First-principles data

r²SCAN+rVV10 predicts that SnNa₄Sb₃ (space group Amm2) has a magnetic moment per atom of 0.00 μB per atom.

DFT-r2SCAN predicts that iron tetranitride (space group Fd3̄m) has a T_vis (daylight, 200 nm thick film) of 6 %, a power reflection coefficient at 633 nm of 24 %, a localised surface plasmon Q factor (−ε1/ε2) for 633 nm light of 0.21 and a difference in %R between polarizations (λ = 633 nm) of 0 points.

r²SCAN+rVV10 gives Bi₆NiCl (space group C2/m) a magnetic moment per atom of 0.00 μB per atom.

DFT (LDA) predicts that MgLi₂SiS₄ (space group Pnma) has a reflectance at a wavelength of 58.4 nm from time-dependent density functional theory of 5.9 %, a reflectance at a wavelength of 30.4 nm from time-dependent density functional theory of 0.13 %, an attenuation length at a wavelength of 58.4 nm from time-dependent DFT of 25.9 nm and an attenuation length at a wavelength of 30.4 nm from time-dependent DFT of 480.4 nm.

PET-MAD, by heating in classical dynamics predicts that Li₂SeCl₆ (space group P1) (temperature: 400) has a temperature of the first symmetry change of the time-averaged structure in molecular dynamics with a universal interatomic potential of 112 K.

r²SCAN+rVV10 predicts that chalcopyrite zinc germanium arsenide has a computed direct band gap of 0.67 eV. As measured, it has a band gap of 1.15 eV.

DFT-r2SCAN gives Ra2ScSbO6 (space group Fm-3m) a high-frequency dielectric constant of 4.31, a lowest zone-center optical phonon frequency of 103 1/cm, a top of the phonon spectrum at Γ with the LO–TO correction applied of 701 1/cm and an average frequency of the IR-active modes of 215 1/cm.

r²SCAN+rVV10 gives CaLiSb (space group Pnma) a V/N of 24.2 Å3/atom.

DFT-HSE06 predicts that K2TiCl6 (space group I4/m) has a bandgap calculated with the HSE06 hybrid functional of 3.47 eV.

r²SCAN+rVV10 predicts that MnAs₂ (space group I2₁2₁2₁) has a mh* along the heaviest direction of 2.02 m0, a splitting between the top two valence bands at the VBM of 0.27 eV, a smallest vertical gap to the next band up among states near the conduction band edge of 0.36 eV and a minimum energy spacing between the highest and second-highest valence bands near the band edge of 0.19 eV.

DFT-r2SCAN gives ZnBa (space group Pm3̄m) a V/N of 34.0 Å3/atom.

phonons alone in r²SCAN, at 300 K predicts that PbCaLi (space group P6̄m2) has a r2SCAN electron mean free path at 300 K of 8.1 nm.

DFT-r2SCAN predicts that Sn₄AsSe₃ (space group R3̄m) has an E_f of -0.30 eV atom⁻¹.

r²SCAN+rVV10 predicts that Tl₂IF (space group R3̄m) has a density of 7.85 g/cm3 and an energy of cohesion of 3.00 eV atom⁻¹.

r²SCAN+rVV10, averaged at 300 K predicts that galena (lead(II) sulfide) has a mean hole effective mass mh* of 0.16 m0. In experiments on it, the hole mass is 0.1 m_e (approximate).

r²SCAN, for one domain at 0 K predicts that ordered Cs₀.₂Li₀.₈Cl (space group Amm2) has an abs(d33) of 33.2 pC/N.

r²SCAN+rVV10 gives ZrGaS₃ (space group P3m1) a density of 3.79 g/cm3, an energy relative to the most stable decomposition products of 6 meV per atom and an energy of cohesion of 5.03 eV atom⁻¹.

DFT-r2SCAN predicts that rutile zinc difluoride (space group P4₂/mnm) (spin-restricted) has a density of 4.96 g/cm3 and an energy of cohesion of 3.67 eV atom⁻¹. In experiments on ZnF2 (P42/mnm), the cohesive energy is 3.539 eV per atom. In experiments on ZnF2 (tetragonal, P42/mnm), the density is 4.84 g/cm³.

r²SCAN+rVV10 gives LiSrIn2 (space group P4/mmm) a density of 4.93 g/cm3, an energy of cohesion of 2.52 eV atom⁻¹ and an electronic density of states at the Fermi level N(EF) of 0.658 per eV per atom.

DFT-r2SCAN predicts that TiPN₃ (space group Cc) (spin-restricted) has a V/N of 13.1 Å3/atom.

PBEsol with the coupling to phonons predicts that Ga₂Th (space group I4₁/amd) has a Sommerfeld constant γ of 0.75 mJ/(mol K²).

r²SCAN+rVV10 gives CsSnSb (space group P212121) a computed direct band gap of 1.61 eV.

r²SCAN+rVV10 gives Lu2CdIn4Sn (space group I4/mmm) an E_f of -0.41 eV atom⁻¹.

DFT-r2SCAN predicts that RbAs (space group P3121) has a computed energy gap of 1.29 eV.